First-principles data

| formula | space group | system | method | calculated smallest direct gap [eV] | measured |
|---|---|---|---|---|---|
| Al$_2$GaP$_3$ | Imm2 | +3% biaxial strain in the (001) plane | RS-DDH | 2.595 | - |
| sphalerite (ZnS) | - | -2% uniaxial strain along [001] | rSCAN | 2.593 | unstrained ZnS (zinc blende, F-43m): band gap 3.7 eV |
| InNaLi$_2$Cl$_6$ | R3 | - | GGA-PBEsol | 3.695 | - |
| B-Ta$_2$O$_5$ | C2/c | -1.5% biaxial strain in the (001) plane | r2SCAN+SOC | 3.910 | unstrained Ta2O5 (Amm2): band gap 4.0 eV (powder, diffuse reflectance) |